First-principles data

r2SCAN+U run on KTl2CrF6 (Fm-3m) finished: formation enthalpy = -2.66 eV/atom
DFT (r2SCAN) run on K5Ni2Sn5As6 (P3m1) finished: formation enthalpy = -0.41 eV/atom
PBE0 run on AlBO2F2 (Pnma) finished: formation enthalpy = -2.97 eV/atom
DFT (r2SCAN) run on Y3Ni11B4 (P6/mmm) finished: formation enthalpy = -0.47 eV/atom
r2SCAN+rVV10 run on Cs4Sn3I2Br10 (Cm), without spin polarization finished: formation enthalpy = -1.33 eV/atom
hybrid DFT (HSE06) run on Tl3TaSe4 (I-43m) finished: formation enthalpy = -0.68 eV/atom
DFT (r2SCAN) run on Sr2Bi (I4/mmm) finished: formation enthalpy = -0.94 eV/atom
DFT (r2SCAN) run on MnF2 (Fd-3m) finished: formation enthalpy = -2.76 eV/atom [measured: MnF2 (P42/mnm): formation enthalpy = -190 kcal/mol (298 K)]
DFT (PBE) run on Tl2HfBr6 (P2_1/c), without spin polarization finished: formation enthalpy = -1.23 eV/atom
DFT (r2SCAN) run on Lu2AuIn (Fm-3m) finished: formation enthalpy = -0.67 eV/atom
r2SCAN+rVV10 run on RaI2 (Pnma) finished: formation enthalpy = -2.06 eV/atom
PBE+U run on FeVSiO5 (C2/c) finished: formation enthalpy = -2.45 eV/atom
DFT (PBE) run on Ho3NiAl3Si2 (P-62m) finished: formation enthalpy = -0.72 eV/atom
vdW-DF2 run on (C2H8N)2(Br2)Br2 (C2/m) finished: formation enthalpy = -0.23 eV/atom
DFT (r2SCAN) run on Cu11O6 (C2/m) finished: formation enthalpy = -0.48 eV/atom
DFT (r2SCAN) run on Y13Ni2Ga4 (Immm), no spin finished: formation enthalpy = -0.29 eV/atom
r2SCAN+U+rVV10 run on CoTcCl5 (C2/m) finished: formation enthalpy = -0.95 eV/atom
PBE0 run on LiBF4 (Cc) finished: formation enthalpy = -3.12 eV/atom [measured: LiBF4 (P3121): formation enthalpy = -1843 kJ/mol (298.15 K, National Bureau of Standards critical evaluation of thermochemical measurements)]
r2SCAN+rVV10 run on CuAl2Cl7 (P-42_1m) finished: formation enthalpy = -1.55 eV/atom
DFT (r2SCAN) run on LiPtAl2 (Fm-3m) finished: formation enthalpy = -0.89 eV/atom
DFT (r2SCAN) run on KNiO3 (P6_3/mmc) finished: formation enthalpy = -1.00 eV/atom
DFT (r2SCAN) run on LiGeSiN3 (Cc) finished: formation enthalpy = -0.88 eV/atom
r2SCAN+rVV10 run on HgO (P6_3/mmc) finished: formation enthalpy = -0.27 eV/atom [measured: HgO (montroydite, Pnma): formation enthalpy = -21.7 kcal/mol (red form)]
DFT (r2SCAN) run on K2CrCl4 (Cmce) finished: formation enthalpy = -1.91 eV/atom [measured: K2CrCl4 (phase not stated): formation enthalpy = -303.6 kcal/mol]